Ge₃Hf₂SnO₉ [P3m1, No. 156]
functional: HSE06@PBE
theoretical band-gap energy: 4.1 eV

Mo₂SSe₃ [P2/m, No. 10], [010], [001] shear strain component = +1.5%
functional: HSE06@PBE
theoretical band-gap energy: 1.2 eV

MgKAs [P4/nmm, No. 129]
functional: GW (G0W0 from LDA)
theoretical band-gap energy: 1.8 eV

Janus SnSSe [P3m1], +1.5% biaxial strain in the (0001) plane
functional: LDA (VWN)
theoretical band-gap energy: 0.5 eV
lab value: SnSSe (alloy, P-3m1): band gap = 1.59 eV (nanostructure, diffuse reflectance)

β-Ge3N4 [P63/m]
functional: HSE06@PBE
theoretical band-gap energy: 3.6 eV

Sc₂BiLaO₆ [P3̄m1, No. 164]
functional: PBEsol
theoretical band-gap energy: 1.4 eV

wurtzite ZnO [P6₃mc, No. 186]
functional: LDA
theoretical band-gap energy: 0.8 eV
lab value: band gap = 3.35 eV (wurtzite, 300 K, direct)

cubic LaAlO3 [Pm-3m], -2.25% biaxial strain in the (001) plane, other dimensions held
functional: PBE
theoretical band-gap energy: 3.3 eV
lab value: unstrained LaAlO3 (perovskite): band gap = 5.6 eV (d-state bandgap)

CrAgSe₂ [R3m, No. 160], AFM, alternating (101̄1) planes
functional: PBEsol
theoretical band-gap energy: 0.3 eV
lab value: CrAgSe2 (ordered layered phase, R3m): band gap = 0.5 eV (single crystal, optical conductivity from reflectivity)

InLiO₂ [P4₁2₁2, No. 92]
functional: HSE06@PBE
theoretical band-gap energy: 3.2 eV
lab value: InLiO2 (I41/amd): optical gap = 4.0 eV (from a Tauc plot, at an unstated temperature, by diffuse reflectance, on a powder)

Zn₂CdO₃ [I4̄m2, No. 119]
functional: HSE06@PBE
theoretical band-gap energy: 1.7 eV

SnHfS₂Se₂ [Pm, No. 6], biaxial ε∥ = +1.6%, (100) plane
functional: PBE+D3(BJ)
theoretical band-gap energy: 0.0 eV